Calculated properties

We ran r²SCAN on tetragonal LuPd<sub>4</sub> (space group I4/m, #87) and found that its heat of formation is -0.70 eV atom⁻¹.
We ran PBEsol on PdAu4InSn2 (space group Pm) and found that its a-axis lattice constant is 4.984 angstrom, its length of lattice vector b is 5.139 angstrom and its c is 5.952 angstrom.
When Ga substituting for Al (5-fold site) in LaAl3Si (space group I4mm) (1 in 15) is calculated with r²SCAN, the density of states within about 0.4 eV of the Fermi energy is 0.407 states/eV per atom.
We ran HSE06 on Mo substituting for Nb in Ag3NbS2Se2 (space group Cmm2) (1 in 4) (remark: doubtful) and found that its calculated maximum gap around the Fermi energy is 1.143 eV.
When rhombohedral Ba<sub>2</sub>Pt(11-20) (space group R-3m, #166) (film 11.3 angstroms in thickness) is calculated with PBEsol, the WF is 2.35 eV.
We ran PBEsol on tetragonal ordered Ba<sub>0.5</sub>Sr<sub>0.5</sub>MgBi<sub>2</sub>(100) (space group I4mm, #107) (film 6.9 angstroms in thickness) and found that its surface formation energy is 0.70 J/m^2.
We ran r²SCAN on a neutral Ca-on-Au antisite in trigonal Ca<sub>3</sub>Mg<sub>2</sub>Au<sub>3</sub> (space group P-31m, #162) (supercell size: 48 atoms) and found that its density of states within about 0.4 eV of the Fermi energy is 0.516 states/eV per atom.
When tetragonal Ag<sub>2</sub>AlBO<sub>4</sub>(100) (space group I-4, #82) (film 12.0 angstroms in thickness) is calculated with PBEsol, the VBM depth below vacuum is 5.51 eV.
We ran r²SCAN on orthorhombic ZrSc<sub>2</sub>Pt<sub>3</sub>Zn<sub>3</sub> (space group Amm2, #38) and found that its mean atomic volume is 17.3 Å3/atom.
We ran HSE06+D3(BJ) on monoclinic ordered BiSbS<sub>0.5</sub>Te<sub>2.5</sub> (space group Cm, #8) and found that its calculated maximum gap around the Fermi energy is 0.702 eV and its calculated gap between the highest occupied and lowest unoccupied levels is 0.702 eV.
When monoclinic ordered CrIn<sub>2</sub>Se<sub>0.5</sub>S<sub>3.5</sub> (space group Cm, #8) is calculated with PBEsol, the magnetic moment is 0.45 μB/atom.
We ran PET-MAD-S 1.6 (machine-learned potential) on a neutral Te-on-Se antisite (site 3 of 8) in trigonal ordered Hf<sub>0.8</sub>Zr<sub>0.2</sub>Se<sub>1.6</sub>Te<sub>0.4</sub> (space group P3m1, #156) (45-atom cell, μ<sub>i</sub> = μ<sub>i</sub>(pure element)) (remark: doubtful: it includes the strain energy of another functional's geometry) and found that its ΔE<sub>f</sub> is 0.84 eV.
We ran SCAN0 on trigonal Ba<sub>3</sub>Mn<sub>2</sub>WO<sub>9</sub> (space group P-3m1, #164) and found that its maximum site-projected spin moment is 4.040 μB.
When CsClF2 (space group Pnnm) is calculated with SCAN+rVV10 (remark: doubtful), the average electron effective mass is 2.83 m_e.
When a Bi-for-Te substitution (next to 3 Hf) in a sheet of Hf<sub>2</sub>TiSe<sub>2</sub>Te<sub>4</sub> (1/12 substitution) is calculated with HSE06, the WF is 5.07 eV.
When a neutral Se-on-Mo antisite (next to 1 S and 5 Se) in monoclinic ordered W<sub>0.4</sub>Mo<sub>0.6</sub>SSe (space group Cm, #8) (30-atom cell, μ<sub>i</sub> = μ<sub>i</sub>(pure element)) is calculated with r²SCAN+rVV10, the ΔE<sub>f</sub> is 5.73 eV.
When tetragonal Hf<sub>2</sub>WSi<sub>2</sub> (space group P4/mbm, #127) is calculated with PBEsol, the second-order elastic constant C<sub>33</sub> is 276.5 GPa, the second-order elastic constant C<sub>44</sub> is 152.3 GPa, the Voigt-Reuss-Hill Poisson ratio ν<sub>VRH</sub> is 0.229, the polycrystalline longitudinal sound velocity is 5.446 km s⁻¹, the isotropic aggregate V<sub>S</sub> is 3.227 km s⁻¹ and the θ<sub>D</sub> from elastic constants is 420.0 K.
When rhombohedral ordered PdSe<sub>1.25</sub>S<sub>0.75</sub> (space group R3, #146) is calculated with TPSS (remark: doubtful: it includes the strain energy of another functional's geometry), the heat of formation is -0.16 eV atom⁻¹.
We ran r²SCAN+D3(BJ) on orthorhombic RbBeF<sub>3</sub>(001) (space group P2<sub>1</sub>2<sub>1</sub>2<sub>1</sub>, #19) (film 18.8 angstroms in thickness) and found that its surface formation energy is 0.23 J/m^2.
We ran TASK on a sheet of ScOI and found that its VBM depth below vacuum is 6.12 eV.
When monoclinic Fe<sub>2</sub>Ir (space group C2/m, #12) is calculated with r²SCAN+rVV10, the magnetic moment is 2.15 μB/atom.
We ran r²SCAN on tetragonal V<sub>3</sub>W<sub>2</sub>Al (space group P4/mmm, #123) and found that its heat of formation is -0.15 eV atom⁻¹.
When tetragonal Ag<sub>9</sub>Cu(110) (space group P4/m, #83) (film 13.5 angstroms in thickness) is calculated with SCAN+rVV10, the WF is 4.19 eV.
We ran MS-B86bl on an Ir-for-In substitution in InTe-II (1/16 substitution) (remark: doubtful: it includes the strain energy of another functional's geometry) and found that its energy of substitution is 0.65 eV.
When a neutral Mo vacancy in Zr2MoRh (space group P4/mmm) (32-atom cell) is calculated with r²SCAN+D3(BJ)-ATM+SOC, the density of states within about 0.4 eV of the Fermi energy is 0.859 states/eV per atom.
When Cs2NaYCl6 (Fm-3m) is measured, the formation enthalpy is -2400 kJ/mol (ideal cryolite (elpasolite), cubic, single crystal, 298 K, solution calorimetry with thermochemical cycle). When elpasolite Cs<sub>2</sub>NaYCl<sub>6</sub> is calculated with PBEsol, the heat of formation is -2.20 eV atom⁻¹.
When Mo3Ir (space group Pm-3n) is calculated with HSE06, the density of states within about 0.4 eV of the Fermi energy is 0.920 states/eV per atom.
We ran PBEsol on a neutral missing Mg atom in hexagonal Mg<sub>2</sub>Sc<sub>3</sub>Ni<sub>3</sub> (space group P6<sub>3</sub>/mcm, #193) (32-atom cell, μ<sub>i</sub> = μ<sub>i</sub>(pure element)) and found that its ΔE<sub>f</sub> is 1.51 eV.
When monoclinic Al<sub>3</sub>BNP<sub>3</sub> (space group Cm, #8) is calculated with HSE12, the calculated band gap is 1.20 eV.
We ran HSE06 on an Ag-for-Ru substitution (14-fold site) in orthorhombic Ru<sub>6</sub>GeSi<sub>5</sub> (space group Pmmm, #47) (1/12 substitution) and found that its energy of substitution is 4.41 eV.
When a neutral missing O atom in tetragonal LuVNO (space group P4/mmm, #123) (supercell size: 32 atoms) is calculated with HSE06, the calculated maximum gap around the Fermi energy is 1.792 eV, the calculated gap between the highest occupied and lowest unoccupied levels is 1.792 eV, the net spin magnetisation per cell is 0.000 μB and the maximum site-projected spin moment is 2.499 μB.
When Ta3Te4 (space group P63/m) is calculated with PBEsol, the second-order elastic constant C<sub>33</sub> is 151.2 GPa, the second-order elastic constant C<sub>44</sub> is 65.11 GPa, the Voigt-Reuss-Hill Poisson ratio ν<sub>VRH</sub> is 0.232, the polycrystalline longitudinal sound velocity is 3.691 km s⁻¹, the isotropic aggregate V<sub>S</sub> is 2.182 km s⁻¹ and the θ<sub>D</sub> from elastic constants is 245.8 K.